Computed values

Q: What does PBEsol give for the Ba-Ag-Ga compound BaAg2Ga in R-3m?
A: The theoretical band gap is 0.00 eV.

Experimentally, In0.5Ga0.5N (alloy, wurtzite, P63mc) has a band gap of 1.75 eV (film, 295 K, optical absorption).
Task: estimate the HSE06 result for ordered In0.5Ga0.5N in R-3m.
Answer: theoretical band gap 1.73 eV

Q: What does r2SCAN give for thallium silver selenide (Tl5AgSe3) in P-62m?
A: The theoretical band gap is 0.00 eV.

When unstrained GaAs (F-43m) is measured, the band gap is 1.42 eV (300 K, bulk).
Q: What does HSE06@PBE give for gallium arsenide (GaAs) (+2% uniaxial strain along [111])?
A: The theoretical band gap is 1.07 eV.

Task: estimate the PBEsol result for HfTaNbN3 in P21/m.
Answer: theoretical band gap 0.00 eV

In experiments on WSSe (P3m1), the optical gap is 1.9 eV (film, 1 layer, 0 K, photoluminescence).
Q: What does r2SCAN give for 2H-WSSe in P63mc?
A: The theoretical band gap is 0.92 eV.

Q: What does PBEsol+D3 give for ZnCd3S3Se in R3m (+2.4% biaxial strain in the (10-10) plane, other dimensions held)?
A: The theoretical band gap is 1.05 eV.

Task: estimate the PBEsol+SOC result for Ge2SbGaTe5 in P3m1.
Answer: theoretical band gap 0.00 eV

Experiment gives unstrained HfSe2 (1T octahedral layered, P-3m1) a band gap of 1.13 eV.
Q: What does GW (G0W0 from PBE) give for 1T-HfSe2 (+3% biaxial strain in the (0001) plane)?
A: The theoretical band gap is 1.03 eV.

Experiment gives unstrained BaTiO3 (P4mm) a band gap of 3.4 eV.
Q: What does HSE06 give for barium titanium oxide (BaTiO3) in I4/m (+2% biaxial strain in the (001) plane)?
A: The theoretical band gap is 3.89 eV.

Experimentally, Ag2CrO4 (orthorhombic, Pnma) has a band gap of 1.69 eV (powder, 300 K, UV-vis diffuse reflectance).
Q: What does HSEsol give for Ag2CrO4 in Cmcm?
A: The theoretical band gap is 2.07 eV.

Q: What does LDA give for Ni3Sn2Sb2 in C2/m (-1.5% uniaxial strain along [001])?
A: The theoretical band gap is 0.00 eV.

Q: What does HSE06@PBE give for a sheet of ZrSnN2Cl2?
A: The theoretical band gap is 2.64 eV.

In experiments on unstrained C (diamond II, Fd-3m), the band gap is 5.47 eV.
Task: estimate the LDA result for lonsdaleite (C) (+2% biaxial strain in the (0001) plane, other dimensions held).
Answer: theoretical band gap 3.24 eV

Q: What does HSE06 give for indium gallium phosphide (In2GaP3) in Imm2?
A: The theoretical band gap is 1.53 eV.

Task: estimate the HSE06 result for lead tin iodide (PbSnI6) in R3.
Answer: theoretical band gap 1.23 eV